DFT results

MgNiP (P4/nmm)
functional: PET-OMAD-S (machine-learned potential)
remark: without LO-TO splitting
highest-frequency Γ mode without LO–TO splitting: 350 cm⁻¹

Hf₃Se₂ (I4/mmm)
functional: vdW-DF2
remark: without LO-TO splitting
highest-frequency Γ mode without LO–TO splitting: 174 cm⁻¹

CuInAl3GaO8 (R3m), -1.5% biaxial strain in the (0001) plane
functional: HSE06
remark: without LO-TO splitting
highest-frequency Γ mode without LO–TO splitting: 805 cm⁻¹

KPbIrH6 (P3m1)
functional: PET-OMat-S (machine-learned potential)
remark: doubtful: it relaxed to a cell whose proportions differ from the given one's by over 8%; without LO-TO splitting
highest-frequency Γ mode without LO–TO splitting: 2046 cm⁻¹

PbTe (lead monotelluride) (P6₃/mmc), (11-20) biaxial strain, ε = +2.4%
functional: r²SCAN
remark: without LO-TO splitting
highest-frequency Γ mode without LO–TO splitting: 104 cm⁻¹
experiment: unstrained PbTe (Fm-3m): highest zone-centre phonon = 31.69 cm⁻¹ (300 K, zone-centre TO phonon)

CuNCO (Cmcm)
functional: r²SCAN+D4
remark: without LO-TO splitting
highest-frequency Γ mode without LO–TO splitting: 2156 cm⁻¹

D03 triiron aluminide
functional: HSE12s
remark: doubtful: the cells may be in different spin or electronic states, so their differences needn't come from the stated change; without LO-TO splitting
highest-frequency Γ mode without LO–TO splitting: 304 cm⁻¹

Mo₃Au₂ (I4/mmm), at the lattice parameters of Ta₃Au₂
functional: HSE06
remark: without LO-TO splitting
highest-frequency Γ mode without LO–TO splitting: 275 cm⁻¹